Simulation summary

compound; symmetry; functional; remark; result; measured
Au3TaSSe3; R3m; r²SCAN; -; hole mass (harmonic mean over directions) 0.452 m_e; -
tetragonal In₂AsBi; I4̄2d; r²SCAN; without LO-TO splitting; highest zone-center phonon frequency 206 cm⁻¹; -
tetragonal Mn₃Ge; I4/mmm; LDA; not the ground state; net magnetic moment 1.1 μB per atom; saturation moment per atom 0.23 μB (D0_22, 298 K, composition Mn3.4Ge)
trigonal NiAuPb₂; P3̄m1; OFR2; -; volume 21 Å³ per atom; -
tetragonal Ti₂Mo; P4/mmm; mBEEF; -; volume 16 Å³ per atom; -
tetragonal PbS₂; P4₂/mnm; vdW-DF3-opt2; -; volume 27 Å³ per atom; -
chalcopyrite CuAlSe2; I-42d; SevenNet-0 (machine-learned potential); -; volume 22 Å³ per atom; volume 21.54 Å³/atom (diffraction)
tetragonal ZrPd₆In; P4/mmm; GGA-PBEsol; -; bulk modulus 182 GPa; -